dihafnium nitride (Hf<sub>2</sub>N) [P4<sub>2</sub>/mnm]
functional: r²SCAN
magnetization M: 0.0 μ_B/atom

1H-CaAlSi
functional: isotropic Eliashberg theory in r2SCAN
isotropic Eliashberg T<sub>c</sub> (r2SCAN): 5.1 K
measured: superconducting temperature 6.5 K (by susceptibility, resistivity and heat capacity, on a single crystal)

TiV2O4 [Cmmm]
functional: r2SCAN+U
ΔH<sub>f</sub>: -2.6 eV per atom

Hf<sub>3</sub>SnO<sub>8</sub> [P2]
functional: r2SCAN, quasi-harmonic to first order
direction-averaged linear expansion coefficient α<sub>L</sub>(300 K) computed with the r2SCAN functional: 2.9 10⁻⁶/K
linear thermal expansivity α averaged from 300 K to 1000 K using the r2SCAN meta-GGA: 4.1 10⁻⁶/K
r2SCAN-calculated mean Grüneisen constant at 300 K: 0.63
r2SCAN thermal pressure coefficient at 300 K: 1.64 MPa/K
measured: Hf3SnO8 (alloy, Pbcn): linear thermal expansion coefficient 4 10⁻⁶/K (303 to 1073 K, approximate mean over 30 to 800 degC)